DFT results

- triclinic La$_3$YS$_8$ (space group #1): DFT-r2SCAN atomic volume 25.7 Å³ per atom
- tetragonal F (fluorine) (space group #87), under 0.5 GPa: HSE06+D3(BJ) computed direct gap E$_g$,dir 6.848 eV
- tetragonal CdGeBi$_2$ (space group #122): DFT-r2SCAN atomic volume 34.8 Å³ per atom
- tetragonal AuAlTe$_2$ (space group #122): DFT-HSE06 computed E$_g$ 1.14 eV
- cubic CoMn (space group #221): r2SCAN+rVV10 net magnetic moment μ 2.02 μB per atom
- orthorhombic Cd$_3$ZnSe$_4$ (space group #38): optB86b-vdW (remark: doubtful: it includes the strain energy of another functional's geometry) ΔH$_f$ -0.57 eV atom⁻¹
- tetragonal MgLa$_2$Zn$_3$Al$_4$ (space group #115): DFT-PBEsol single-crystal elastic constant C33 115.0 GPa, single-crystal elastic constant C44 60.94 GPa, Poisson's ratio (Voigt–Reuss–Hill average) 0.221, polycrystalline longitudinal elastic wave velocity v$_l$ 5.272 km s⁻¹, shear sound speed (polycrystalline) 3.155 km s⁻¹, Debye characteristic temperature from elastic data 381.1 K
- hexagonal CsNdS$_2$ (space group #194), +3% equibiaxial strain in (0001): PBEsol+SOC net magnetic moment μ 0.74 μB per atom
- trigonal Pb$_2$Sn$_2$CdTe$_5$ (space group #156): DFT (LDA) hole effective mass (harmonic mean over directions) 0.529 m_0
- high-temperature hexagonal barium monoaluminate, -1.5% uniaxial strain parallel to [1$\bar{1}$00]: DFT-PBEsol computed E$_g$ 3.98 eV; vs lab value: unstrained BaAl2O4 (P63): band gap 5.8 eV (approximate)
- tetragonal ScPd$_4$AlGa$_2$ (space group #123): DFT-HSE06 computed E$_g$ 0.00 eV
- cubic SrNbOsGa (space group #216): WC computed direct gap E$_g$,dir 0.521 eV
- tetragonal YNiSi (space group #129): DFT-PBEsol atomic volume 17.2 Å³ per atom
- Mg2CdHgS2Se2 (space group Pmm2), +3% biaxial strain in the (010) plane: DFT-r2SCAN unit-cell parameter a 4.317 Å, b-axis lattice constant 8.194 Å, unit-cell edge length c 6.036 Å, D$_{calc}$ 4.539 g/cm^3, average nearest-neighbor distance 2.551 Å, smallest first-neighbour distance of magnesium 2.513 Å
- tetragonal BaCu$_2$O$_2$ (space group #141), under +1.5% shear between [100] and [001]: sX-LDA computed E$_g$ 2.99 eV
- tetragonal PtSi (platinum silicide) (space group #129): OFR2 atomic volume 14.5 Å³ per atom; vs lab value: PtSi (Pnma): volume 14.95 Å³/atom (diffraction)
- hexagonal Zr$_3$Cu$_2$AuAl$_3$ (space group #189): DFT-PBEsol K$_0$ 136 GPa
- orthorhombic Sr$_2$Cu$_2$Zn (space group #71): DFT-PBEsol density of electronic states g(E) within roughly 0.2 eV on either side of the Fermi level 0.516 states/eV per atom, Hill-averaged shear modulus G$_H$ 16.85 GPa, E$_{VRH}$ 43.35 GPa, Drude plasma energy ħω_p averaged over directions 4.059 eV, orientation-averaged ρλ product 17.37 10⁻¹⁶ Ω m², Poisson's ratio (Voigt–Reuss–Hill average) 0.286
- hexagonal CrPb$_2$ (space group #181): PET-OMat-S (machine-learned potential) ΔH$_f$ 0.52 eV atom⁻¹
- orthorhombic YWO$_4$ (space group #65): DFT-r2SCAN ΔH$_f$ -2.82 eV atom⁻¹
- triclinic GePb$_2$Si$_2$C$_4$Sn (space group #1), -0.5% uniaxial strain parallel to [001]: DFT-HSE06 computed E$_g$ 1.23 eV
- cubic MgGaBi (space group #216): WC K$_0$ 42 GPa
- rhombohedral TaMoC$_2$ (space group #160): DFT-PBEsol (remark: without LO-TO splitting) highest Γ-point phonon frequency 725 cm-1
- hexagonal HfSi (hafnium monosilicide) (space group #194): DFT-HSE06 (remark: doubtful: it includes the strain energy of another functional's geometry) ΔH$_f$ -0.19 eV atom⁻¹; vs lab value: HfSi (Pnma): formation enthalpy -34 kcal/mol (298 K, listed as formation energy)